DFT results

With MACE-MPA-0 (machine-learned potential), we obtain for Ta₃MoW₂Al₂ in I4mm a transverse wave speed cT in a polycrystalline solid of 2.361 km/s and a Debye temperature derived from elastic moduli of 310.8 K.
With r2SCAN meta-GGA, we obtain for the point defect S_N (site 4 of 8) in Y₃Sc₅N₈ in Cm (1 out of 16) an a-axis lattice constant of 21.77 angstrom, a length of lattice vector b of 3.327 angstrom, a unit-cell edge length c of 5.753 angstrom, a doped-site bond distance d_avg, averaged over the 6 nearest neighbours of 2.489 angstrom and a relative variation of the volume per atom of 2.905 %.
With r2SCAN meta-GGA, we obtain for the (110) surface of In2GeS in I-42d (4.2 Å film) an ionisation energy of 5.2 eV.
With r2SCAN meta-GGA, we obtain for the neutral point defect Sr_Ti in tetragonal strontium titanium trioxide in I4/mcm (40-atom supercell) a calculated largest gap near EF of 1.330 eV and a calculated energy separation between the highest filled and lowest empty states of 1.107 eV. Experiment gives SrTiO3 (perovskite, I4/mcm) a band gap of 3.25 eV (single crystal, 8 K, time-gated photoluminescence).
Calculations on a (11-20) film of PdAuCuSn₂ (thickness t ≈ 9 Å (ordered-cell indices), Sb substitution at the outermost Sn sites) with DFT (PBEsol) yield a density of states within about 0.2 eV of the Fermi energy of 0.376 states/eV per atom.
With DFT-LDA, we obtain for CdGaAsS(112̄0) surface in R3m (8.1 Å thick layer) an ionisation energy of 5.7 eV.
With MS-B86bl, we obtain for ScNi₂Al₂ in P4/nmm a density of states within about 0.4 eV of the Fermi energy of 0.633 states/eV per atom.
Calculations on the neutral point defect Bᵢ in EuRu₂P₂ in I4/mmm (25-atom supercell) with DFT (PBEsol) yield a density of states within about 0.4 eV of the Fermi energy of 1.173 states/eV per atom, a near-EF spin polarization of 70.76 %, a M_tot per cell of 33.72 μB and a largest local magnetic moment (spin contribution) of 6.696 μB.
With DFT (PBEsol), we obtain for NbNi₃(0001) surface in P6₃/mmc (4.3 Å thick layer) a density of states within about 0.2 eV of the Fermi energy of 0.481 states/eV per atom.
Calculations on the neutral point defect Oᵢ in Ba₅Au₂O₈ in I4/mmm (30-atom supercell, elemental reference states) with mBEEF yield an E_form of 0.6 eV.
Calculations on the point defect Ca_Na in NaO₄I in C2/c (1 out of 4) with r2SCAN meta-GGA yield a substitution energy of -3.0 eV.
With SevenNet-l3i5 (machine-learned potential), we obtain for Zr₆C₂O(010) surface in Pnnm (11.3 Å thick layer) a γ_surf of 1.3 J/m2.
Calculations on the (11-20) surface of CsLuTe2 in R-3m (4.4 Å film) with HSE06 hybrid DFT yield a calculated minimum direct band gap of 2.970 eV.
With DFT (PBEsol), we obtain for LaPdSi in I41md an incompressibility of 103 GPa.
Calculations on the neutral point defect Cu_Rh (8-fold site) in Rh₃CuAl₂ in P4/mmm (24-atom supercell) with DFT (PBEsol) yield a density of states within about 0.4 eV of the Fermi energy of 0.454 states/eV per atom.
Calculations on Ti₄C₂AsP(112̄0) surface in P6̄m2 (6.3 Å thick layer) with v2-sregTM yield a density of states within about 0.2 eV of the Fermi energy of 0.644 states/eV per atom.
With DFT (PBEsol), we obtain for TiTaNbCo₉ in P4mm a density of states within about 0.4 eV of the Fermi energy of 1.196 states/eV per atom.
Calculations on Mg₄ZnSe₅(100) surface in I4̄m2 (8.3 Å thick layer) with BLYP yield an ionisation energy of 5.9 eV.
Calculations on the neutral point defect V_Ti in Ti₂Rh₅Si in Pbam (32-atom supercell) with r2SCAN meta-GGA yield a density of states within about 0.4 eV of the Fermi energy of 0.529 states/eV per atom.
Calculations on V₈Mo(100) surface in I4/mmm (4.5 Å thick layer) with HSE06 hybrid DFT yield an electron work function of 3.8 eV.
With HSE12, we obtain for a (110) film of TaMn (thickness ~13 Å, Co replacing the outermost Mn atoms) an electron work function of 4.7 eV.
Calculations on the (010) surface of AcHO2 in P21/m (12.2 Å film) with HSE06 hybrid DFT yield a film thickness (nucleus to nucleus) of 11.30 angstrom and a separation of the closest pair of atoms of 0.957 angstrom.
With BEEF-vdW, we obtain for the neutral point defect V_Hf in CaHf₂Ni₉ in R3̄m (36-atom supercell) a density of states within about 0.4 eV of the Fermi energy of 1.046 states/eV per atom, a near-EF spin polarization of -15.92 %, a M_tot per cell of 3.719 μB and a largest local magnetic moment (spin contribution) of 0.201 μB.
Calculations on a neutral Pt-on-Fe antisite (next to 5 Ni and 7 Pt) in Fe3Pt4PdNi4 in Pm (24-atom cell, from the pure elements) with HSE06 hybrid DFT (remark: doubtful: it includes the strain energy of another functional's geometry) yield an E_form of 1.2 eV.
With DFT (PBEsol), we obtain for BeZn₂STe₂ in P6₃mc (remark: without LO-TO splitting) a top zone-centre optical mode of 578 1/cm.
Calculations on the (100) surface of RuWO5 in Pmma (3.8 Å film) with CHGNet 0.3.0 (machine-learned potential) yield a γ_surf of 0.4 J/m2.
With HISS, we obtain for the (100) surface of TaNi4Ga in C2/m (6.4 Å film) an electron work function of 4.8 eV.
Calculations on AgTl₂I₃ in R3̄ with HSEsol yield a calculated largest gap near EF of 2.963 eV and a calculated energy separation between the highest filled and lowest empty states of 2.963 eV.
With HSE06 hybrid DFT, we obtain for Si substituting for Sn in Mg2SnGeN4 in Pmn21 (1 in 4) a substitution energy of -2.8 eV.
Calculations on BaIr₄Ge₆ in I4̄2m with MS1 yield a density of states within about 0.4 eV of the Fermi energy of 0.246 states/eV per atom.
Calculations on tetragonal tungstia in P4/nmm with r2SCAN meta-GGA yield a mean atomic volume of 14 Å³/atom. Measurements on it find a volume of 13.83 Å³/atom (diffraction).
With HISS, we obtain for Y₈InSe₄(101) surface in I4/m (11.3 Å thick layer) (remark: doubtful: it includes the strain energy of another functional's geometry) a γ_surf of 1.1 J/m2.